DFT results

When SrCaTiO4 (Ama2, #40) is calculated with G₀W₀@r2SCAN, the theoretical excess of the least direct gap over the band gap by G0W0, before the exciton is 0.10 eV. We ran r2SCAN on Gd2NiAs2 (P63/mmc, #194) and found that its volume is 21.2 Å³/atom. When RbZn4As3 (P4/mmm, #123) is calculated with r2SCAN, the volume is 22.4 Å³/atom. When it is measured, the volume is 22.52 Å³/atom (200 K, diffraction). When MnFe3Co2 (P-3m1) is calculated with r2SCAN, the volume is 11.7 Å³/atom. We ran r2SCAN on ZrRhSn (P-62c, #190) and found that its density is 9.12 g/cm³, its energy above competing phases is -32 meV/atom, its cohesive energy is 5.64 eV/atom and its states at Fermi level is 0.40 per eV per atom. We ran HSE06 on NaCu3S2 (P-3m1, #164) and found that its magnetic moment is 0.00 μB/atom. When the (0001) surface plane of Pd2ZnAl2 (P-3m1, #164) is calculated with r2SCAN, the surface energy is 1.48 J/m2. We ran r2SCAN on Cu2AsO4 (I-42m, #121) and found that its bulk modulus is 79 GPa. We ran r2SCAN+rVV10 on CsSCN (Pnma) and found that its shear modulus is 6 GPa and its Young's modulus is 16 GPa. We ran r2SCAN+rVV10 on KSbP2S6 (P21) and found that its density is 2.82 g/cm³, its energy above competing phases is -37 meV/atom and its cohesive energy is 3.51 eV/atom. When RbTa(PO4)2 (R-3, #148) is calculated with r2SCAN, the volume is 15.5 Å³/atom. We ran r2SCAN+rVV10 on VSi2O6 (P-1, #2) and found that its bulk modulus is 48 GPa. We ran r2SCAN+U on MnO2 (P2/m, #10) and found that its magnetic moment is 0.50 μB/atom. When KTaCl6 (I-4, #82) is calculated with a learned potential, harmonic, on a structure that the potential relaxed and DFT didn't, the lowest optical phonon at Γ (negative if imaginary) by a learned potential is 30 cm⁻¹, the highest phonon at Γ without the LO shift by a learned potential is 387 cm⁻¹, the lowest phonon among the waves that double the cell (negative if imaginary) by a learned potential is 14 cm⁻¹, the most imaginary phonon (negative, or 0 if there is none) by a learned potential is 0 cm⁻¹, the top of the phonon spectrum by a learned potential is 387 cm⁻¹ and the mean phonon frequency by a learned potential is 161 cm⁻¹. We ran r2SCAN+U+rVV10 on Cr2VO6 (Pna21, #33) and found that its volume is 9.6 Å³/atom. When shortite Na2Ca2(CO3)3 is calculated with r2SCAN, the bulk modulus is 68 GPa. In the lab, Na2Ca2(CO3)3 (Amm2) shows a bulk modulus of 56.6 GPa (single crystal, single-crystal X-ray diffraction to 14 GPa). When ZnMnCl4 (P2/m) is calculated with r2SCAN+U+rVV10, the spin polarisation of a current along its best direction is 0.0 %, the largest altermagnetic splitting is 0.00 eV and the mean altermagnetic splitting is 0.000 eV. We ran PBE on VPO4 (I-4, #82) and found that its density is 2.31 g/cm³, its energy above competing phases is 45 meV/atom and its cohesive energy is 5.72 eV/atom. We ran r2SCAN+rVV10, harmonic on HfGeBr6 (R-3) and found that its lowest optical phonon at Γ (negative if imaginary) by r2SCAN is -16 cm⁻¹, its highest phonon at Γ without the LO shift by r2SCAN is 208 cm⁻¹, its lowest phonon among the waves that double the cell (negative if imaginary) by r2SCAN is -21 cm⁻¹, its most imaginary phonon (negative, or 0 if there is none) by r2SCAN is -21 cm⁻¹ and its top of the phonon spectrum by r2SCAN is 222 cm⁻¹. When MgHgSiS4 (I-4, #82) is calculated with r2SCAN+rVV10, the density is 3.83 g/cm³, the energy above competing phases is 44 meV/atom and the cohesive energy is 3.67 eV/atom. We ran r2SCAN on Li2ThTc2O7 (I4/mmm, #139) and found that its theoretical band gap is 1.38 eV. When dry ice (CO2) is calculated with r2SCAN, the formation energy is -1.36 eV/atom. We ran rev-vdW-DF2 on Te8IBr (P1, #1) and found that its formation energy is 0.03 eV/atom. When U3Pt2Si4 (P-62m) is calculated with r2SCAN, the formation energy is -0.79 eV/atom.